Calculated properties

kappa-alumina, (010) plane strained biaxially by +1.2% by r²SCAN -> electron effective mass 0.38 m₀
Br1 C1 Na1 Sr2 (P4mm) by GGA-PBE -> a-axis lattice constant 5.493 Å, c-axis lattice parameter 5.118 Å, crystal density 3.120 g/cc, average nearest-neighbor distance 2.736 Å
Ir1 O6 Sr2 Ti1 (I4/m) by MACE-MPA-0 (machine-learned potential) -> average volume per atom 12.5 Å3/atom
W2Mo (I4/mmm) by GGA-PBEsol -> density of states N(E) averaged over approximately EF ± 0.2 eV 0.514 states/eV per atom, ⟨vF⟩ 7.342 10⁵ m/s
PbSe (Cmcm), +2.4% uniaxial strain along [100], other dimensions held by GFN1-xTB (tight binding) (remark: doubtful: it relaxed to a cell whose proportions differ from the given one's by over 8%) -> strain energy 5.284 meV atom⁻¹, σ_uniaxial (tensile > 0) 2.697 GPa
Al6 Co2 Cu1 Ni1 Pt2 (Pmm2), uniaxial strain ∥ [001]: +1.6% by GGA-PBEsol -> density of states N(E) averaged over approximately EF ± 0.4 eV 0.401 states/eV per atom, strain energy 1.938 meV atom⁻¹, σ_uniaxial (tensile > 0) 3.071 GPa
Ge2 S3 Se1 Sn2 (Cm) by PBE+SOC -> theoretical band gap 0.00 eV
CsLiWO4 (F-43m) by AM05 -> enthalpy of formation -2.35 eV/atom
Ta3Nb3V2N8 (P3m1) by GGA-PBEsol -> average volume per atom 10.1 Å3/atom
bct indium by GGA-PBEsol (remark: doubtful) -> density of states N(E) averaged over approximately EF ± 0.4 eV 0.488 states/eV per atom
thortveitite-type indium disilicate, (001) plane strained biaxially by -2% by GGA-PBEsol -> first-shell Si bond distance (max.) 1.644 Å, out-of-plane strain normal to (001) 2.223 %
Nb2Se5 (I4/mmm), at 2 GPa by GFN1-xTB (tight binding) (remark: doubtful: it relaxed to a cell whose proportions differ from the given one's by over 8%) -> density of states N(E) averaged over approximately EF ± 0.2 eV 0.873 states/eV per atom
Ga1 In3 P4 (Amm2), C2-ordered by GGA-PBEsol -> crystal density 4.649 g/cc, average nearest-neighbor distance 2.453 Å, a-axis lattice constant 4.075 Å, length of lattice vector b 8.161 Å, c-axis lattice parameter 11.56 Å
Co5 Fe6 Ni1 (Cmmm), (001) plane strained biaxially by -1% by GGA-PBEsol -> theoretical band gap 0.00 eV
Ba4 Ga2 Ni2 O9 (Fmmm) by PBE+U -> a-axis lattice constant 7.927 Å, length of lattice vector b 8.312 Å, c-axis lattice parameter 15.96 Å
Ag2 Al1 In1 Te4 (I-4) by PET-MAD-S 1.6 (machine-learned potential) -> minimum optical phonon frequency ω_min at the Γ point (imaginary modes negative) 30.99 cm^-1
Mo1 S5 V1 (I4mm), pressurized to 2 GPa by GGA-PBE -> volume change -3.582 %
Nb5CN4 (R-3m) by PET-OMAD-S (machine-learned potential) -> polycrystalline shear modulus in the Voigt-Reuss-Hill approximation 140.1 GPa, Hill-averaged Young's modulus 362.8 GPa, stiffness matrix element C11 469.9 GPa, stiffness matrix element C12 184.1 GPa, stiffness matrix element C13 231.7 GPa, stiffness matrix element C33 420.1 GPa
Al1 In2 O4 Sc1 (P-3m1) by SevenNet-0 (machine-learned potential) -> average volume per atom 13.8 Å3/atom
AlGaN2 (P3m1) by PET-OMAD-S (machine-learned potential) -> average volume per atom 10.9 Å3/atom
CrTi2HfN4 (P2/m), +0.8% biaxial strain in the (001) plane by PET-OMat-S (machine-learned potential) -> strain energy 1.630 meV atom⁻¹, direction-averaged in-plane stress σip (positive for tension) 3.246 GPa
Mg1 O2 Zn1 (P3m1) by HSE06@PBE -> theoretical band gap 4.12 eV [observed: Mg1 O2 Zn1 (alloy, P63mc): band gap = 4.5 eV (film)]
As2 Ge2 Te5 (P3m1), P3m1-type order, 14% pairs of dissimilar atoms by rev-vdW-DF2 -> enthalpy of formation -0.04 eV/atom
TmAgGe (P-62m), -4.5% biaxial strain in the (0001) plane, other dimensions held by DFT-LDA -> net magnetization 0.49 μB/atom